DFT results

crystal	space group	experiment	theory	remark	result
KLiNiSe2	I-4m2	-	r²SCAN+rVV10	-	largest atomic moment 1.30 μB; magnetisation 0.00 T; size of the spin polarisation at Fermi level 0.0 %; lead of parallel spins over the best other order -20 meV per magnetic atom
RbCoF4	Cmcm	-	r²SCAN+U	-	largest atomic moment 3.06 μB; magnetisation 0.00 T; lead of parallel spins over the best other order -123 meV per magnetic atom
BaLa2CoS5	I4/mcm	-	r2SCAN	-	largest atomic moment 2.26 μB; magnetisation 0.00 T; lead of parallel spins over the best other order -12 meV per magnetic atom
LMP (LiMnPO4)	Cmcm	LiMnPO4 (Pnma): ordered moment 4.29 μB (for Mn)	r²SCAN+U	-	largest atomic moment 4.25 μB; magnetisation 0.00 T; lead of parallel spins over the best other order -15 meV per magnetic atom
Cu2O(SO4)	C2/m	ordered moment 0.86 μB (monoclinic dolerophanite, for Cu, 1.5 K, neutron powder diffraction); CuS0.5O2.5 (alloy, C2/m): saturation moment per atom 0.0575 μB (along b, 1.5 K, neutron diffraction)	r²SCAN+rVV10	-	largest atomic moment 0.65 μB; magnetisation 0.00 T; lead of parallel spins over the best other order -11 meV per magnetic atom
manganese disulfide (MnS2)	Pnnm	MnS2 (pyrite, Pa-3): ordered moment 5 μB (for Mn)	r²SCAN+rVV10	-	largest atomic moment 4.21 μB; magnetisation 0.00 T; size of the spin polarisation at Fermi level 0.0 %; lead of parallel spins over the best other order -139.8 meV per magnetic atom
LiNiRuO4	P2/c	-	r²SCAN+U	the magnetic order is undecided	largest atomic moment 1.60 μB; magnetisation 0.00 T; lead of parallel spins over the best other order -83 meV per magnetic atom
BaNi2(PO4)2	R-3	ordered moment 2 μB (for Ni, 4.2 K, neutron diffraction)	PBE	-	largest atomic moment 1.58 μB; magnetisation 0.00 T; lead of parallel spins over the best other order -18 meV per magnetic atom
LiRuO2	Pnnm	-	r2SCAN	the magnetic order is undecided	largest atomic moment 0.10 μB; magnetisation 0.06 T; size of the spin polarisation at Fermi level 5 %; lead of parallel spins over the best other order 1 meV per magnetic atom
CsCoO2	Fmmm	CsCoO2 (Cmce): ordered moment 2.628 μB (for Co, 300 K, neutron powder diffraction)	r²SCAN+U	-	largest atomic moment 2.69 μB; magnetisation 0.00 T; lead of parallel spins over the best other order -249 meV per magnetic atom
KAgFeSe2	Cccm	-	r2SCAN	-	largest atomic moment 3.34 μB; magnetisation 0.00 T; lead of parallel spins over the best other order -17 meV per magnetic atom
LuScFe4	F-43m	-	r2SCAN	-	largest atomic moment 2.49 μB; magnetisation 0.91 T; size of the spin polarisation at Fermi level 58 %; lead of parallel spins over the best other order 122 meV per magnetic atom
vanadium(III) oxide (V2O3)	P-1	V2O3 (phase not stated): ordered moment 1.2 μB (for V, antiferromagnetic insulating phase)	r²SCAN+U	-	largest atomic moment 1.81 μB; magnetisation 0.00 T; lead of parallel spins over the best other order -62.8 meV per magnetic atom
V6SeS11	Pm	-	r²SCAN+rVV10	the magnetic order is undecided	largest atomic moment 0.93 μB; magnetisation 0.00 T; lead of parallel spins over the best other order -1 meV per magnetic atom
Li2MnAlTe4	I-4	-	PBE	-	largest atomic moment 3.80 μB; magnetisation 0.19 T; size of the spin polarisation at Fermi level 100 %; lead of parallel spins over the best other order 52 meV per magnetic atom
GdMgTl2	Fm-3m	-	LDA	-	largest atomic moment 6.85 μB; magnetisation 0.00 T; size of the spin polarisation at Fermi level 0.0 %; lead of parallel spins over the best other order -6 meV per magnetic atom
Na2Mn5O10	C2/m	-	r²SCAN+U	-	largest atomic moment 3.34 μB; magnetisation 1.04 T; lead of parallel spins over the best other order 5 meV per magnetic atom
Cs2CoO2	C2/m	-	r²SCAN+rVV10	-	largest atomic moment 2.10 μB; magnetisation 0.00 T; lead of parallel spins over the best other order -120 meV per magnetic atom
Eu3TlO	Pm-3m	-	r2SCAN	-	largest atomic moment 6.68 μB; magnetisation 0.00 T; size of the spin polarisation at Fermi level 0.0 %; lead of parallel spins over the best other order -3 meV per magnetic atom
HgAl2CrCl8	P-4	-	r²SCAN+U	-	largest atomic moment 3.38 μB; magnetisation 0.00 T; lead of parallel spins over the best other order -66 meV per magnetic atom
CrFeAs	Pnma	CrFeAs (P-62m): ordered moment 1.38 μB (single crystal, for Cr, 2.5 K, single-crystal neutron diffraction)	r2SCAN	-	largest atomic moment 3.42 μB; magnetisation 0.27 T; size of the spin polarisation at Fermi level 95 %; lead of parallel spins over the best other order -41.1 meV per magnetic atom
LaMnZnGe2	I-4m2	-	r2SCAN	-	largest atomic moment 3.70 μB; magnetisation 0.43 T; size of the spin polarisation at Fermi level 9 %; lead of parallel spins over the best other order 5.8 meV per magnetic atom
ZnMnTc2O6	R3	-	r²SCAN+U	-	largest atomic moment 4.08 μB; magnetisation 0.54 T; lead of parallel spins over the best other order -166 meV per magnetic atom
Mn2Cu2AsP	C222	-	r2SCAN	-	largest atomic moment 3.78 μB; magnetisation 0.00 T; lead of parallel spins over the best other order -328 meV per magnetic atom